Task: estimate the LDA result for SnSiGeO6 in P1 (+1.6% equibiaxial strain in (010)) (remark: doubtful).
Answer: harmonic mean of the directional hole effective masses 3.942 m_0

Q: What does r2SCAN give for RuIrCo in P3m1 (+2% [11-20] uniaxial strain)?
A: The calculated band gap is 0.00 eV.

Q: What does vdW-DF-cx give for HfVAlC in P-3m1 (P-3m1 order with 0% unlike pairs)?
A: The electronic density of states near the Fermi level (within about 0.4 eV) is 0.489 states/eV per atom.

Task: estimate the PBEsol result for Mn2STe in R-3m (remark: not the ground state).
Answer: net magnetic moment μ 2.08 μB per atom

Q: What does r2SCAN give for Li2NbOsS6 in R-3 (at 8 GPa)?
A: The electronic density of states near the Fermi level (within about 0.2 eV) is 0.618 states/eV per atom.

Q: What does PET-OMat-S (machine-learned potential) give for In3GaP3Sb in Pmm2 (under +1.12% shear between [001] and [100])?
A: The elastic strain energy is 0.381 meV atom⁻¹ and the τ is 0.407 GPa.

Task: estimate the PBEsol result for NbVO5 in Cm (-3.6% equibiaxial strain in (001)).
Answer: calculated E_g (direct) 1.994 eV

Q: What does SCAN give for bismuth(III) telluride in Pnma?
A: The calculated band gap is 0.59 eV.
When Bi2Te3 (R-3m) is measured, the band gap is 0.15 eV (300 K, optical absorption edge).

Task: estimate the PBE result for V3Ni2Si3 in Cmcm.
Answer: cell length a 3.533 Å, b-axis lattice constant 9.586 Å and c 11.96 Å

Q: What does PBE+SOC give for an isolated sheet of Sn3GeSe4 (remark: doubtful)?
A: The electron affinity is 3.35 eV.

Q: What does PBE give for calcium orthostannate in Pbam?
A: The electron effective mass is 0.37 m_0.

Q: What does PET-OMat-S+D3(BJ) (machine-learned potential) give for ZnHgCl4 in P-4m2?
A: The softest optical mode frequency at q = 0 (negative if unstable) is -42.05 cm-1.

Task: estimate the PBE result for tungsten dinitride in P-6m2 (+1% [1-100] uniaxial strain).
Answer: softest optical mode frequency at q = 0 (negative if unstable) 549.3 cm-1, average ε_∞ 13.91 and directionally averaged long-wavelength refractive index 3.729

Q: What does rev-vdW-DF2 give for GeSc2SeTe3 in R3m?
A: The electronic density of states near the Fermi level (within about 0.2 eV) is 0.169 states/eV per atom.

Q: What does vdW-DF-C09 give for TiMo2NbS8 in P3m1 (+2% equibiaxial strain in (0001))?
A: The calculated band gap is 0.00 eV.

Q: What does PBEsol give for MgReSbBi in I4/mmm (P = 3 GPa)?
A: The cell length a is 4.251 Å, the c is 18.92 Å, the calculated density is 10.52 g cm⁻³, the avg. NN distance r_NN is 2.892 Å, the smallest first-neighbour distance of rhenium is 2.803 Å and the largest Re–ligand distance in the first coordination shell is 3.006 Å.

Q: What does PBE give for B20 CoSi in P213?
A: The average volume per atom is 11.0 A^3/atom.

Task: estimate the PBE result for HfMoN2 in P-6m2 (+1.5% equibiaxial strain in (0001)).
Answer: electronic density of states near the Fermi level (within about 0.2 eV) 0.626 states/eV per atom and mean magnitude of the group velocity on the Fermi surface 3.033 10⁵ m/s

Task: estimate the PBEsol result for MgZnO2 in P3m1.
Answer: electron effective mass 0.25 m_0

Q: What does PBE give for W5Mo2 in C2/m?
A: The smallest first-neighbour distance of molybdenum is 2.749 Å and the largest Mo–ligand distance in the first coordination shell is 2.756 Å.

Task: estimate the rev-vdW-DF2 result for alpha-SnS in Pnma.
Answer: calculated E_g (direct) 0.928 eV
As measured, SnS (Pnma) has a smallest direct gap of 1.33 eV (orthorhombic layered, single crystal, 300 K, spectroscopic ellipsometry).

Task: estimate the PBEsol result for potassium magnesium hydride in Pm-3m.
Answer: cell length a 3.969 Å, calculated density 1.764 g cm⁻³, avg. NN distance r_NN 2.149 Å, smallest first-neighbour distance of hydrogen 1.985 Å and largest H–ligand distance in the first coordination shell 1.985 Å
Experiment gives it a = 4.01 Å (20 K, low-temperature X-ray powder diffraction).

Q: What does r2SCAN give for GaAlPSb in I-4m2?
A: The average volume per atom is 24.5 A^3/atom.

Task: estimate the MACE-MPA-0 (machine-learned potential) result for TiWAl4 in Amm2.
Answer: bulk modulus B 147 GPa

Q: What does PBE give for BaCaZr2O6 in P4/mmm?
A: The average volume per atom is 14.8 A^3/atom.

Q: What does PBE+U give for Sr4V2BiO9 in Cm?
A: The net magnetic moment μ is 0.16 μB per atom.

Q: What does LDA give for Ge2ScGaTe5 in R3m?
A: The ΔH_f is -0.42 eV/atom.

Task: estimate the PET-OMat-S+D3(BJ) (machine-learned potential) result for InAl2N3 in Cm.
Answer: average volume per atom 12.0 A^3/atom

Q: What does LDA give for W2Mo2SSe7 in Pm (+1.5% biaxial strain in the (001) plane) (remark: doubtful)?
A: The electron effective mass is 0.62 m_0.

Q: What does PBEsol give for NiCu2Zn in P4/mmm (-1.6% equibiaxial strain in (001))?
A: The electronic density of states near the Fermi level (within about 0.2 eV) is 0.279 states/eV per atom, the mean magnitude of the group velocity on the Fermi surface is 6.417 10⁵ m/s, the elastic strain energy is 4.259 meV atom⁻¹ and the mean in-plane stress σ_∥ (positive = tensile) is -3.802 GPa.

Task: estimate the r2SCAN result for W2TeO9 in P4/mmm (+2% equibiaxial strain in (001)).
Answer: average volume per atom 14.1 A^3/atom

Task: estimate the r2SCAN result for Zn2AsBr in R3m (uniaxial [11-20] strain of +2.25%, laterally clamped).
Answer: calculated band gap 0.00 eV